At the PBE+D3(BJ) level, PdTa2S2Se4 [C2/m] shows a density of states within about 0.2 eV of the Fermi level of 0.193 states/eV per atom. At the DFT (r2SCAN) level, NiHgF3 [Pm-3m] shows a net magnetic moment of 0.50 μB/atom. At the GW (G0W0@PBE) level, gamma-gallium monoselenide [R3m] shows a calculated band gap of 1.71 eV. As measured, it has a band gap of 2.0 eV. According to DFT (PBE), ScInAlN3 [Cm] (remark: doubtful) has a hole mass (harmonic mean over directions) of 1.285 m_e. According to DFT (PBEsol), a 2D slab of H2MnO2 (biaxially strained in plane by +1%) has an ionization energy of 1.77 eV. According to DFT (PBE), ScCu4In3O8 [C2/m] (-1.6% biaxial strain in the (001) plane) has an energy relative to the unstrained cell of 5.309 meV/atom and a mean in-plane stress, positive in tension of -3.534 GPa. At the GFN1-xTB (tight binding) level, B1 silver monochloride (shear strain of +1.5% between the [001] and [110] directions) shows a mean electron effective mass of 0.74 m_e. As measured, unstrained AgCl (Fm-3m) has an electron mass of 0.431 m_e (polaron mass, cyclotron resonance). At the PET-OMat-S (machine-learned potential) level, MgNd [P4/mmm] (+2% (001) biaxial strain, out-of-plane dimension fixed) shows an energy relative to the unstrained cell of 5.564 meV/atom and a mean in-plane stress, positive in tension of 1.464 GPa. According to DFT-LDA, HMnO2 [P21/c] (uniaxially strained by +3% along [100]) has a volume of 6.9 Å³/atom. Experimentally, unstrained HMnO2 (Pnma) has a volume of 8.72 Å³/atom (diffraction). At the PBE+U level, Na2FeF5 [C2/c] shows a formation energy of -2.88 eV/atom. At the mBJ level, Sc2Ni2SnTe [R3m] (remark: doubtful: the gap is so narrow that the bands may be inverted) shows a hole mass (harmonic mean over directions) of 0.426 m_e. At the hybrid DFT (HSE06) level, 2H-aluminum monophosphide shows a calculated smallest direct gap of 3.192 eV. When AlP (F-43m) is measured, the smallest direct gap is 3.62 eV (experimental value from Madelung's handbook). According to rev-vdW-DF2, SnGeSeTe [Pmc21] (ε_biax = -2% in the (100) plane) has a calculated smallest direct gap of 0.339 eV. At the DFT (PBEsol) level, Ni3Cu3Al2 [P-4m2] shows a volume of 11.4 Å³/atom. According to DFT (PBEsol), ZrNbN2 [P4/mmm] (ε_biax = +0.5% in the (001) plane) has a strain normal to the (001) plane of -0.237 %. At the DFT (PBEsol) level, a sheet of WMoSe4 shows an ionization energy of 5.04 eV. According to EAM (force field), Fe9PtPd2 [Cmmm] (remark: without LO-TO splitting) has a highest zone-center phonon frequency of 254 cm-1. According to DFT (PBEsol), L12 Ni3In has a density of 9.672 g/cm³, a mean distance to the nearest neighbour of 2.604 Å, a lattice constant a of 3.683 Å and a mean distance from the Ni site to its 12 nearest neighbours of 2.604 Å. In experiments on it, a = 3.75 Å (powder). According to DFT (PBEsol), NbWMo3 [Fmm2] (+2% (001) biaxial strain, out-of-plane dimension fixed) (remark: doubtful) has an energy relative to the unstrained cell of 21.85 meV/atom. According to DFT (PBE), LiCoF4 [P21/c] (NM calculation) (remark: doubtful) has a calculated band gap of 0.36 eV. At the rSCAN level, a 2D slab of WS2 (tungsten(IV) sulfide) (ε_xx = +4.5%, other strain components zero, x ∥ shortest lattice vector) shows an energy relative to the unstrained cell of 25.29 meV/atom and a uniaxial stress, positive in tension of 5.945 N/m. At the PET-OMAD-S (machine-learned potential) level, hcp elemental thallium shows a volume of 28.5 Å³/atom. In experiments on it, the volume is 28.57 Å³/atom (297 K, diffraction). At the r2SCAN+rVV10 level, HfZrS2Se2 [P-3m1] shows a lowest optical phonon at the zone centre (negative if imaginary) of 25.30 cm⁻¹. According to DFT-LDA, Mo3Co [Pm-3n] (same cell size and shape as Mo3Ir) has a net magnetic moment of 0.27 μB/atom. At the HSE06@PBE level, InAl3O6 [R3] (ε_biax = -1% in the (0001) plane) shows a calculated band gap of 5.56 eV. At the DFT (PBEsol) level, In4AlPSb4 [P4mm] shows a density of states within about 0.2 eV of the Fermi level of 0.449 states/eV per atom. According to PBE+D3(BJ), tetradymite-type Sb2SeTe2 (ε_biax = +0.8% in the (0001) plane) has a lattice constant a of 4.225 Å, a lattice constant c of 28.99 Å, a density of 6.420 g/cm³, a mean distance to the nearest neighbour of 2.996 Å, a shortest distance from Te to its first shell of neighbours of 2.994 Å and a longest distance from Te to its first shell of neighbours of 2.994 Å. Measurements on unstrained Sb2SeTe2 (rhombohedral tetradymite, R-3m) find a = 4.178, c = 29.896 Å (300 K, hexagonal setting, powder XRD). At the MS2 level, Ag2MnSnS4 [I-42m] shows a calculated band gap of 0.16 eV. Experiment gives Ag2MnSnS4 (monoclinic) a band gap of 2.0 eV. At the hybrid DFT (HSE06) level, PbTi2SnO6 [P4/mmm] shows a calculated smallest direct gap of 2.265 eV. At the DFT (PBEsol) level, KVS2 [R3m] (same cell size and shape as KVSe2) shows a density of states within about 0.2 eV of the Fermi level of 1.036 states/eV per atom, a mean Fermi velocity of 0.938 10⁵ m/s, a spin polarisation near the Fermi level of 100 % and a largest spin moment on one atom of 1.862 μB. According to DFT (PBE), tetragonal strontium tin oxide [I4/mcm] has a lowest optical phonon at the zone centre (negative if imaginary) of -90.43 cm⁻¹, a mean electronic relative permittivity of 4.520 and a long-wavelength refractive index (mean over directions) of 2.126. At the DFT (r2SCAN) level, RuWN2 [R-3m] shows a density of states within about 0.2 eV of the Fermi level of 0.585 states/eV per atom and a mean Fermi velocity of 5.575 10⁵ m/s.